DFT results

Formula; Space group; System; Theory; Remark; Result; expt.
TiCrN2; P4/mmm; -; GGA-PBEsol; -; net spin moment 0.60 μB/atom; -
PtAs2; C2/c; on the lattice of NiAs2; LDA; -; "average nearest-neighbor distance ⟨dNN⟩ 2.297 Å; average nearest-neighbor distance at the 4-coordinate Pt site 2.303 Å"; -
Mo4SSe7; P3m1; -1.6% biaxial strain in the (0001) plane; optB88-vdW; -; effective mass of electrons 0.54 mₑ; -
Ir2Cu3Al3; C2/m; -; SCAN; -; electronic DOS in a window of about ±0.2 eV centered on the Fermi energy 0.281 states/eV per atom; -
CaVSi; P4/nmm; -; r²SCAN; doubtful: it includes the strain energy of another functional's geometry; enthalpy of formation -0.38 eV atom⁻¹; -
La2Co3; Cmce; -; LDA; -; "electronic DOS in a window of about ±0.2 eV centered on the Fermi energy 0.970 states/eV per atom; spin polarisation in the vicinity of the Fermi level -31.86 %; maximum spin magnetic moment on a single atom 0.839 μB"; ordered moment 0.35 μB (powder, for Co, neutron diffraction)
PbGeSi4N8; Pm; -; PET-MAD-S 1.6 (machine-learned potential); -; bulk modulus 168 GPa; -
W3VSi8; C2/m; -; PW91; -; electronic DOS in a window of about ±0.4 eV centered on the Fermi energy 0.244 states/eV per atom; -
RuNiSi2; P21; on the lattice of RuNiGe2; GGA-PBE; -; "average nearest-neighbor distance ⟨dNN⟩ 2.403 Å; average nearest-neighbor distance at the 13-coordinate Si site 2.765 Å"; -
Cu3Al; Pmmn; -; GGA-PBEsol; -; "a-axis length 4.181 Å; b-axis lattice constant 5.100 Å; lattice parameter c 4.495 Å; calculated density 7.540 g/cm^3; average nearest-neighbor distance ⟨dNN⟩ 2.545 Å"; -
Na2FeO3; Cmc2_1; +0.5% (001) biaxial strain; PW91; -; calculated lowest direct band-gap energy E_dir 0.363 eV; -
half-Heusler ThPtSn; -; -; GGA-PBEsol; without LO-TO splitting; maximum zone-center phonon frequency (no LO-TO splitting) 143 1/cm; -
Sr2Cr2Ti4O13; C2/m; -; r²SCAN; -; net spin moment 0.00 μB/atom; -
B2 ScRu; Pm-3m; -; GGA-PBEsol; -; "electronic DOS in a window of about ±0.2 eV centered on the Fermi energy 0.902 states/eV per atom; average electron speed at the Fermi level 5.299 10⁵ m/s; melting temperature 1865 K"; melting point 2033 K (thermal analysis and Pirani-Alterthum method)
Ti4AlGeC2; P-6m2; -; r2SCAN+rVV10; -; electronic DOS in a window of about ±0.2 eV centered on the Fermi energy 0.375 states/eV per atom; -
ZnGeN2 (zinc germanium nitride); P2_1/c; -; HSE06@PBE; -; calculated energy gap 3.01 eV; ZnGeN2 (orthorhombic, Pna21): band gap 3.3 eV
AgCuSn8; C222; -; GGA-PBE; -; cell volume per atom 25.6 Å3/atom; -
α-cadmium indium selenide; -; -; GGA-PBEsol; -; cell volume per atom 28.3 Å3/atom; -
HfTiO4; Pc; -; GGA-PBE; -; cell volume per atom 11.0 Å3/atom; -
CdGeCS; Pmm2; -; PET-MAD-S 1.6 (machine-learned potential); -; "arithmetic mean of the Voigt and Reuss shear moduli 38.60 GPa; Young's modulus (Voigt–Reuss–Hill average) 101.6 GPa; VRH Poisson's ratio 0.316; isotropic aggregate VP 5.199 km s⁻¹; polycrystalline shear wave velocity 2.696 km s⁻¹; ΘD (elastic) 343.4 K"; -
PbCaSn2O6; P4/mmm; at 8 GPa; GGA-PBEsol; -; cell volume per atom 12.7 Å3/atom; -
Ge2ZrTiO6; Pmm2; under 12 GPa pressure; rVV10; -; calculated energy gap 1.44 eV; -
Ni2AsSb; P-6m2; under 4 GPa pressure; optB88-vdW; -; "electronic DOS in a window of about ±0.2 eV centered on the Fermi energy 0.562 states/eV per atom; average electron speed at the Fermi level 5.636 10⁵ m/s"; -
B5P2As2Sb; I-4m2; -; PW91; -; directional harmonic mean hole mass ⟨1/mh*⟩⁻¹ 0.263 mₑ; -